{"formula": "F2Mn", "sg": "I4_1/amd, No. 141", "xc": "r2SCAN+U", "V/N [Å³/atom]": 14.8, "experiment": "F2Mn (P42/mnm): volume 13.11 Å³/atom (diffraction)"}
{"formula": "chalcopyrite N2SnZn", "xc": "r2SCAN meta-GGA", "V/N [Å³/atom]": 13.5}
{"formula": "rutile VO2", "sg": "P42/mnm", "case": "no spin", "xc": "r2SCAN meta-GGA", "V/N [Å³/atom]": 9.6, "experiment": "VO2 (P42/mnm): volume 9.77 Å³/atom (diffraction)"}
{"formula": "Sc2TiN3", "sg": "P4/nmm", "xc": "r2SCAN meta-GGA", "V/N [Å³/atom]": 10.7}
{"formula": "Cd7Cl12F6Pb", "sg": "P312, No. 149", "xc": "r2SCAN meta-GGA", "V/N [Å³/atom]": 22.6}
{"formula": "InAlO3", "sg": "Pnma", "xc": "HSE06 hybrid DFT", "V/N [Å³/atom]": 11.8}
{"formula": "TiNiSi-type LaPtSn", "sg": "Pnma", "xc": "r2SCAN meta-GGA", "V/N [Å³/atom]": 24.2, "experiment": "volume 23.63 Å³/atom (diffraction)"}
{"formula": "In2Pt3", "sg": "P6_3/mmc, No. 194", "xc": "r2SCAN meta-GGA", "V/N [Å³/atom]": 18.9}
{"formula": "Bi2S2Te2Zn", "sg": "R-3m, No. 166", "xc": "r2SCAN+rVV10", "V/N [Å³/atom]": 28.4}
{"formula": "LiCoPt2", "sg": "P4/mmm", "xc": "r2SCAN meta-GGA", "V/N [Å³/atom]": 13.5}
{"formula": "PbSbF7", "sg": "P-1", "xc": "r2SCAN meta-GGA", "V/N [Å³/atom]": 14.1}
{"formula": "Ce15Cu2O32", "sg": "I4/mmm", "xc": "r2SCAN+U", "V/N [Å³/atom]": 13.2}
{"formula": "Ge7HgO48V16", "sg": "P-1, No. 2", "xc": "r2SCAN+U", "V/N [Å³/atom]": 10.4}
{"formula": "GdAgCd10O8S4", "sg": "P1", "xc": "r2SCAN meta-GGA", "V/N [Å³/atom]": 16.9}
{"formula": "N6Pa4Te", "sg": "I4/mmm, No. 139", "xc": "r2SCAN meta-GGA", "V/N [Å³/atom]": 16.3}
{"formula": "PrPt3", "sg": "Pm-3m, No. 221", "xc": "r2SCAN meta-GGA", "V/N [Å³/atom]": 18.5}
{"formula": "As2NaSc4Te3", "sg": "P6_3/mmc, No. 194", "xc": "r2SCAN meta-GGA", "V/N [Å³/atom]": 24.5}
{"formula": "CsPt2GaSe6", "sg": "P2/m", "xc": "r2SCAN+rVV10", "V/N [Å³/atom]": 29.1}
{"formula": "Fe4GaGe", "sg": "P-62m, No. 189", "xc": "r2SCAN meta-GGA", "V/N [Å³/atom]": 15.4}
{"formula": "ordered Ge0.5Si0.5", "sg": "R-3m, No. 166", "xc": "r2SCAN meta-GGA", "V/N [Å³/atom]": 21.4}
{"formula": "Be3N4W", "sg": "I-42m, No. 121", "xc": "r2SCAN meta-GGA", "V/N [Å³/atom]": 9.0}
{"formula": "Na2O4S", "sg": "Fddd, No. 70", "xc": "r2SCAN meta-GGA", "V/N [Å³/atom]": 12.3, "experiment": "Na2O4S (Cmcm): volume 12.57 Å³/atom (diffraction)"}
{"formula": "IrK3LaO6", "sg": "R-3c, No. 167", "xc": "r2SCAN meta-GGA", "V/N [Å³/atom]": 16.9}
{"formula": "PaMn2", "sg": "Fd-3m", "xc": "r2SCAN meta-GGA", "V/N [Å³/atom]": 16.5}
{"formula": "CsGe2Ni3Si2", "sg": "R-3m, No. 166", "xc": "r2SCAN+rVV10", "V/N [Å³/atom]": 18.6}
{"formula": "Hg5Mg8TiZn2", "sg": "Pmm2, No. 25", "xc": "r2SCAN meta-GGA", "V/N [Å³/atom]": 19.5}
{"formula": "Br4Li2Pd", "sg": "Cmce, No. 64", "xc": "r2SCAN+rVV10", "V/N [Å³/atom]": 22.9}
{"formula": "HfRaSe3", "sg": "P6_3/mmc, No. 194", "xc": "r2SCAN meta-GGA", "V/N [Å³/atom]": 29.5}
{"formula": "FeIn31O48", "sg": "R-3, No. 148", "xc": "r2SCAN meta-GGA", "V/N [Å³/atom]": 13.0}
{"formula": "C32Rb6Te9", "sg": "Pmm2, No. 25", "xc": "r2SCAN+rVV10", "V/N [Å³/atom]": 20.6}
{"formula": "Cd14GeTe16", "sg": "I-42m, No. 121", "xc": "r2SCAN+rVV10", "V/N [Å³/atom]": 34.5}
{"formula": "K2NiF4-type Ca2GeO4", "xc": "r2SCAN+rVV10", "V/N [Å³/atom]": 11.5, "experiment": "Ca2GeO4 (Pnma): volume 14.46 Å³/atom (295 K, diffraction)"}